According to PBEsol, Sr2CAs2ClBr (Cm) has a hole effective mass mh* harmonically averaged over directions of 0.587 mₑ.
At the PBEsol level, Sr3Mn2O8 (R-3m) shows a CBM effective mass of 1.60 mₑ.
According to PBEsol, Sc3As2S (P-3m1) has a density of states within about 0.2 eV of the Fermi energy of 0.297 states/eV per atom.
At the r²SCAN level, Zr4ZnInN2 (P-6m2) (on the lattice of Ti4ZnInN2) shows a mean nearest-neighbour distance of 2.311 Å and an avg. NN distance at the Zr site (3 neighbors) of 2.154 Å.
At the r²SCAN level, AlB4N5 (R3m) (at 15 GPa) shows a lattice parameter along the a axis of 2.632 Å, a c lattice constant of 32.45 Å, a ρ of 3.588 g/cc, a mean nearest-neighbour distance of 1.551 Å, a shortest B–neighbor distance in the first coordination shell of 1.510 Å and a maximum first-shell bond length around boron of 1.607 Å.
At the r²SCAN level, K2InGaS4 (I-4) shows a computed band gap of 2.7 eV.
At the PET-OMAD-S (machine-learned potential) level, scheelite-type potassium tetraoxotechnetate(VII) shows an average volume per atom of 17 A^3/atom. When it is measured, the volume is 16.99 Å³/atom (diffraction).
According to r²SCAN+SOC, HfTaCS (P-6m2) has a density of states within about 0.2 eV of the Fermi energy of 0.317 states/eV per atom.
At the HSE06 level, Mg2AuGaSe4 (I-42m) (at 4 GPa) shows a volume strain εV of -6.099 %.
According to r²SCAN, MgZnTe2 (I-42d) (-0.5% biaxial strain in the (110) plane) has a lowest q = 0 optical phonon frequency ν_opt (minus sign if imaginary) of 56.88 cm-1.
According to HSE06, La2Pb2S3OCl2 (Pm) has a highest Γ-point phonon frequency of the simulation cell of 431.8 cm-1.
At the r²SCAN level, SrCu2Al3 (P6/mmm) shows an ab-plane electron-phonon resistivity at 300 K of 11.51 μΩ cm, a phonon-limited electrical resistivity ρc at 300 K of 7.899 μΩ cm, a λ of 0.258 and an electronic MFP λe (T = 300 K) of 16.23 nm.
At the HSE06 level, CuAl2AsSe2 (I-4m2) shows a lowest q = 0 optical phonon frequency ν_opt (minus sign if imaginary) of 66.55 cm-1.
According to PBEsol, Ba2O5I (C2) (remark: without LO-TO splitting) has a highest-frequency Γ mode without LO–TO splitting of 671 cm-1.
At the r²SCANh+SOC level, NaAg2YCl6 (R-3) shows a computed band gap of 4.6 eV.
At the PBEsol level, CuAgCoBr4 (I-4) shows an enthalpy of formation of -0.4 eV atom⁻¹.
According to PET-OMAD-S (machine-learned potential), Pd4Au (Immm) (+1% biaxial strain in the (010) plane) has an average volume per atom of 15 A^3/atom.
According to LDA, Li2YBiTe4 (P2/m) has a computed direct band gap of 1.333 eV.
At the PBEsol level, CuAuSn (I4mm) shows a lowest q = 0 optical phonon frequency ν_opt (minus sign if imaginary) of 87.12 cm-1, an ab-plane electron-phonon resistivity at 300 K of 11.98 μΩ cm, a phonon-limited electrical resistivity ρc at 300 K of 15.93 μΩ cm, a λ of 0.557 and an electronic MFP λe (T = 300 K) of 8.758 nm.
According to PBEsol, In3Al4P4As3 (R3m) (at 4 GPa) (remark: without LO-TO splitting) has a highest-frequency Γ mode without LO–TO splitting of 467 cm-1.
At the DD-r²SCANH level, chalcopyrite AgGaS2 (I-42d) (-3% biaxial strain in the (110) plane) shows a computed direct band gap of 2.701 eV. Experiment gives unstrained AgGaS2 (chalcopyrite, I-42d) a band gap of 2.76 eV.
At the SCAN level, Mg5SSeTe3 (R3m) (+1.6% uniaxial strain along [0001]) shows a computed direct band gap of 2.125 eV.
At the PET-OMAD-S (machine-learned potential) level, PbSi3Ge4 (R3m) shows a K0 of 64 GPa.
At the r²SCAN level, CdSnCl6 (R-3) (remark: doubtful) shows a hole effective mass mh* harmonically averaged over directions of 2.081 mₑ.
At the PBEsol level, Sc4Sb3S (Cmmm) shows a lowest q = 0 optical phonon frequency ν_opt (minus sign if imaginary) of 75.57 cm-1.
At the HISS level, MnGa (Pm-3m) shows an average volume per atom of 17 A^3/atom.
At the HSE06 level, calcium disulphide (Cmcm) shows a CBM effective mass of 0.40 mₑ.
At the HSE06 level, CsRb3H4Po4 (Imm2) (remark: doubtful) shows a computed band gap of 0.5 eV.
At the BEEF-vdW level, ScPtGa (P63/mmc) shows an average volume per atom of 17 A^3/atom.
According to vdW-DF3-opt2, HfTa3Rh4 (Cm) (+1.6% biaxial strain in the (001) plane) has a density of states within about 0.2 eV of the Fermi energy of 0.822 states/eV per atom.
According to PBEsol, WTi5C4Si2 (P3m1) (remark: without LO-TO splitting) has a highest-frequency Γ mode without LO–TO splitting of 687 cm-1.
At the r²SCAN+SOC level, Ge3Si2C3 (Fmm2) shows an enthalpy of formation of 0.3 eV atom⁻¹.